Computed values

TaTiSi₂ [No. 11] by MACE-MPA-0 (machine-learned potential) (remark: without LO-TO splitting) => highest optical phonon frequency at Γ 433 cm⁻¹
Mg₅Zn₂O₇ [No. 12] by MACE-MPA-0+D3(BJ) (machine-learned potential) (remark: without LO-TO splitting) => highest optical phonon frequency at Γ 555 cm⁻¹
half-Heusler ScPdSb [No. 216] by GW (G0W0 from PBEsol) => computed band-gap energy 0.46 eV; vs expt.: band gap 0.23 eV
PbSiCSn [Cm], at 1 GPa by PBEsol (remark: doubtful: the cells may differ in a second way, such as a distortion that only some of them made, so their differences needn't come from the stated change) => mean atomic volume 20.0 Å³/atom
Nb₂TaCN₂ [No. 107] by r2SCAN => mean atomic volume 11.0 Å³/atom
FeAgSnSb [No. 31] by r2SCAN => magnetic moment per atom 0.62 Bohr magnetons per atom
Ga2InB3N6 [P3m1] by HSE06@PBE => computed lowest direct bandgap 1.484 eV
silver cobalt oxide [No. 166], -0.75% uniaxial strain along [0001] by CHGNet 0.3.0+D3(BJ) (machine-learned potential) (remark: without LO-TO splitting) => highest optical phonon frequency at Γ 560 cm⁻¹
ordered Cd₀.₂₅Mg₀.₇₅S [No. 156] by HSE06@PBE => computed lowest direct bandgap 3.178 eV
Ti₆BSi₂ [No. 189], +4.5% shear strain between [1-100] and [0001] by PW91 (remark: doubtful: it includes the strain energy of another functional's geometry) => strain energy 11.17 meV per atom
Ga6AlP2As5 [Cm] by PBEsol+D3(BJ) => enthalpy of formation -0.32 eV/atom
Sb2SeTe2, sheet, +3% biaxial strain in its plane by PBE+D3(BJ) (remark: doubtful) => ionisation energy 5.08 eV
Co2NiSi6 [Cmmm] by PBE (remark: doubtful: it includes the strain energy of another functional's geometry) => enthalpy of formation -0.44 eV/atom
CuPt-ordered In₀.₅Al₀.₅P, -4.5% biaxial strain in the (0001) plane, other dimensions held by PBE => computed band-gap energy 0.95 eV; vs expt.: In0.5Al0.5P (alloy, F-43m): smallest direct gap 2.61 eV (film, 6e+17 carriers per cm³, p-type cladding layer in laser structure, photoreflectance)
GeScSbSe₄ [No. 119] by PBEsol => enthalpy of formation -0.67 eV/atom
alpha-titanium monoxide, +2% biaxial strain in the (001) plane, other dimensions held by r2SCAN => average distance from each atom to its closest neighbor 2.070 angstrom, minimum first-shell distance around O 1.994 angstrom, maximum distance from O to its first-shell neighbors 2.155 angstrom
ordered Hf₀.₅Zr₀.₅O₂ [No. 65] by r2SCAN => density 7.306 g/cm³, average distance from each atom to its closest neighbor 2.085 angstrom, unit-cell parameter a 6.842 angstrom, unit-cell parameter b 6.858 angstrom, unit-cell edge length c 3.233 angstrom, minimum pair distance r_min around Zr sites 2.102 angstrom
HfWSe5 [I4mm] by r2SCAN => average DOS within approximately ±0.2 eV of the Fermi level 0.548 states/eV per atom
indium arsenide, -2.4% biaxial strain in the (001) plane by LDA => lowest zone-center optical phonon frequency (negative if imaginary) 219.1 cm⁻¹
WGeSi [No. 107], at 3 GPa by r2SCAN (remark: without LO-TO splitting) => highest optical phonon frequency at Γ 382 cm⁻¹
LiCu₂NiF₇ [No. 15] by PBE+U => magnetic moment per atom 0.00 Bohr magnetons per atom
L12 Au₃Ag [No. 221] by LDA => computed band-gap energy 0.00 eV
EuNi₂GaSi [No. 107] by PBE => largest single-site spin moment (m_max) 6.443 μ_B
Sr₂HfPbO₆ [No. 225] by r2SCAN+rVV10 => G_Hill 82.88 GPa, VRH-averaged elastic modulus E 211.5 GPa, elastic stiffness coefficient c11 303.5 GPa, elastic stiffness coefficient c12 84.43 GPa, elastic stiffness coefficient c44 68.70 GPa